Computed values

formula  symmetry  case  theory  result  lab value
ordered ScTe0.5Se0.5  R-3m, No. 166  -  DFT-r2SCAN  average surface energy γ_avg of the Wulff particle 0.44 J/m^2; Wulff area fraction of the main facet family 100 %; flatness of the minimum-surface-energy crystal shape 1; degree of elongation of the equilibrium particle shape 1.01; equilibrium morphology sphericity 0.81; E_f of a 5 nm nanoparticle -1.460 eV atom⁻¹  -
CaPbS2  I41/amd, No. 141  neutral missing S atom, S-rich conditions  r2SCAN+rVV10  formation enthalpy 3.61 eV  -
cubic zinc indium sulfide  Fd-3m, No. 227  -  r2SCAN+rVV10  G-modulus 33 GPa; elastic modulus 87 GPa  -
CsK2In2AlSe6  C2, No. 5  -  r2SCAN+rVV10  average surface energy γ_avg of the Wulff particle 0.27 J/m^2; Wulff area fraction of the main facet family 60 %; flatness of the minimum-surface-energy crystal shape 3.14  -
Li5ScF8  P4332, No. 212  -  DFT-r2SCAN  E_form -3.46 eV atom⁻¹  -
Cs2LiSiSe  P-42m  -  DFT-HSE06  calculated minimum direct band gap 2.16 eV; bandgap calculated with spin–orbit coupling (SOC) 2.08 eV  -
ScWRu2  Fm-3m, No. 225  -  DFT-r2SCAN  volume per atom 15.3 Å³/atom  -
C16 Zr2Ni  -  -  DFT-r2SCAN  volume per atom 18.3 Å³/atom  volume 18.47 Å³/atom (diffraction)
CaPt8Cu18Ag4Zn  P4/mmm, No. 123  -  DFT-r2SCAN  volume per atom 13.6 Å³/atom  -
NaSr6Ni8Ir2Zn3Si2  P-3m1, No. 164  element: Na  r2SCAN+rVV10  electric field gradient V_zz at the Na site -0.01 10²¹ V/m²; EFG asymmetry parameter η at Na 0.00; QCC of ²³Na 0.03 MHz; ν_NQR(²³Na) 0.02 MHz  -
Ga2SnO4  Ama2, No. 40  (100) slab  DFT-r2SCAN  E_vac − E_VBM 6.67 eV  -
BaAgAuGeS4  C2, No. 5  -  DFT-r2SCAN  calculated bandgap energy 1.05 eV  -
HfAl4Si2C6  P-3m1, No. 164  -  DFT-r2SCAN  E_form -0.31 eV atom⁻¹  -
Ba4CoTa2NbO12  R-3m, No. 166  -  DFT-r2SCAN  volume per atom 13.8 Å³/atom  -
NaBi15O8F32  P1, No. 1  -  r2SCAN+rVV10  volume per atom 13.6 Å³/atom  -
ordered CsSe0.5S0.5  P21/c, No. 14  -  r2SCAN+rVV10  magnetization M 0.00 μ_B/atom  -